ordered AlSb₀.₂₅P₀.₇₅ (space group P4̄3m); r²SCAN (remark: without LO-TO splitting); highest phonon wavenumber at q = 0 (without LO–TO splitting) 414 cm⁻¹
VNiSi (space group P-62m); PET-OMat-S (machine-learned potential) (remark: not the ground state; without LO-TO splitting); highest phonon wavenumber at q = 0 (without LO–TO splitting) 419 cm⁻¹
Ga2PAs (space group P3m1), on the lattice of In2PAs; GFN1-xTB (tight binding) (remark: without LO-TO splitting); highest phonon wavenumber at q = 0 (without LO–TO splitting) 228 cm⁻¹
TiSiN2O (space group Cc); SevenNet-0+D3(BJ) (machine-learned potential) (remark: without LO-TO splitting); highest phonon wavenumber at q = 0 (without LO–TO splitting) 914 cm⁻¹
ordered Hg₀.₂Zn₀.₈S (space group I4̄m2); LDA (remark: without LO-TO splitting); highest phonon wavenumber at q = 0 (without LO–TO splitting) 339 cm⁻¹
ordered Cd₀.₅Zn₀.₅Se₀.₅Te₀.₅ (space group R3m), +1% strain applied along the [11̄00] axis; Stillinger-Weber (force field) (remark: without LO-TO splitting); highest phonon wavenumber at q = 0 (without LO–TO splitting) 296 cm⁻¹
wurtzite AlAs (space group P63mc), +1.5% biaxial strain in the (0001) plane; LDA (remark: without LO-TO splitting); highest phonon wavenumber at q = 0 (without LO–TO splitting) 357 cm⁻¹ [measured: unstrained AlAs (zinc blende, F-43m): highest zone-centre phonon 363 cm⁻¹ (Raman)]
PbTiO₂Te (space group P4/mmm); SevenNet-l3i5 (machine-learned potential) (remark: without LO-TO splitting); highest phonon wavenumber at q = 0 (without LO–TO splitting) 295 cm⁻¹